DFT results

[r2SCAN+rVV10 shifted to the HSE06 gap] C₁₉H₁₇NS [P1̄, #2]: refractive index at 589 nm for light polarized at 28° to a = 1.78, refractive index (589 nm, 30° from c) = 1.85, refractive index for 589 nm light polarised at an angle of 29° to the b-axis = 1.93
[r²SCAN] Sc₆Pd₅Al [Cmmm, #65]: per-atom electron population of the occupied Sc(3d) states = 1.8, centre of gravity of the occupied Sc 3d states with respect to the Fermi energy = -2.25 eV, per-atom electron population of the occupied Pd(4d) states = 9.3, centre of gravity of the occupied Pd 4d states with respect to the Fermi energy = -3.65 eV, per-atom electron population of the occupied Al(3p) states = 2.7, centre of gravity of the occupied Al 3p states with respect to the Fermi energy = -2.42 eV
[r²SCAN] Zr₃NiIr₂In₂Al [Amm2, #38]: mean Bader atomic volume of zirconium = 13.8 Å³, mean Bader atomic volume of nickel = 19.1 Å³, mean Bader atomic volume of iridium = 26.3 Å³, mean Bader atomic volume of indium = 19.8 Å³, mean Bader atomic volume of aluminum = 8.6 Å³
[GW (G0W0@r2SCAN)] bismuth indate (BiInO₃) [Pnma, #62]: calculated Eg^dir = 4.00 eV, Z factor at the valence band edge = 0.77, Z factor at the conduction band edge = 0.83, calculated Eg (with SOC) = 3.59 eV, calculated lowest direct bandgap including spin-orbit interaction = 3.71 eV
[r2SCAN+U shifted to the HSE06 gap] BaFeF5 [C2/c]: refractive index (589 nm, 6° from c) = 1.55, refractive index at 589 nm nearly normal to the bc plane = 1.56, refractive index along the b axis at 589 nm = 1.57
[r2SCAN+rVV10] Sr2BiSb2 [Immm]: bare plasma frequency ωpl = 4.36 eV, RMS Fermi velocity = 7.70 ×10⁵ m/s, λ × ρ0 = 22.6 ×10⁻¹⁶ Ω m², ωp,min = 1.12 eV, Drude plasma energy (maximum over directions) = 6.70 eV, resistivity–mean free path product along the best axis = 10.5 ×10⁻¹⁶ Ω m²
[r²SCAN] CaSc(BO₃)₂ [R3̄, #148]: colour parameter L* = 25, CIELAB a* (+ red, − green) = 10, b* = 3, CIELAB chroma = 10
[r2SCAN+U+rVV10] ZnMnBr₄ [R3̄m, #166]: calculated Eg^dir = 3.51 eV
[r2SCAN+rVV10] C₃H₆BiI₂NS₂ [C2/c, #15]: mean atomic volume = 17.8 A^3/atom [measured: volume 17.77 Å³/atom (100 K, diffraction)]
[r²SCAN] Ni₆SnSi [P4/mmm, #123]: Ni 3d partial density of states at the Fermi level per eV per Ni atom = 0.61, Sn 5s partial density of states at the Fermi level per eV per Sn atom = 0.003, Sn 5p partial density of states at the Fermi level per eV per Sn atom = 0.068, Si 3p partial density of states at the Fermi level per eV per Si atom = 0.058
[r²SCAN] La₅ScZn₆ [Immm, #71]: minimum scandium–zinc bond distance d_min = 2.90 Å, minimum lanthanum–zinc bond distance d_min = 3.08 Å
[r2SCAN+rVV10] Li₃(TeO₃)(OH) [P2₁/m, #11]: m* of holes at 16° from the normal to (001) = 1.6 m_0, hole effective mass along the b axis = 3.3 m_0, hole mass 16° off the a-axis = 9.4 m_0
[r2SCAN+U] BaYMn₂O₅ [P4/nmm, #129]: average partial charge on barium by Bader partitioning = 1.56 e, average partial charge on yttrium by Bader partitioning = 2.24 e, average partial charge on manganese by Bader partitioning = 1.58 e, average partial charge on oxygen by Bader partitioning = -1.39 e
[r2SCAN+U] K₃Cu₂HP₄O₁₄ [P1̄, #2]: mean Bader atomic volume of potassium = 18.9 Å³, mean Bader atomic volume of copper = 10.8 Å³, mean Bader atomic volume of hydrogen = 1.1 Å³, mean Bader atomic volume of phosphorus = 2.9 Å³, mean Bader atomic volume of oxygen = 16.0 Å³
[r²SCAN] Zr₅Pb₃O [P6₃/mcm, #193]: interband ε2 averaged over 800–2500 nm = 23
[r²SCAN] Zr6RuRh [I4/mmm]: calculated Eg = 0.00 eV